{"formula": "MgO₄Sn₂Zn", "sg": "P4mm", "xc": "r²SCAN+D3(BJ)", "cell volume per atom [Å^3/atom]": 14.3}
{"formula": "fluorite-type tin dioxide", "xc": "DFT (LDA)", "cell volume per atom [Å^3/atom]": 10.7, "experiment": "SnO2 (P42/mnm): volume 11.97 Å³/atom (diffraction)"}
{"formula": "AlLa₂O₆Sc", "sg": "P4/mmm", "xc": "CHGNet 0.3.0 (machine-learned potential)", "cell volume per atom [Å^3/atom]": 12.3}
{"formula": "Fe₂LiNaO₄", "sg": "P2/m", "xc": "MACE-MPA-0 (machine-learned potential)", "cell volume per atom [Å^3/atom]": 10.6}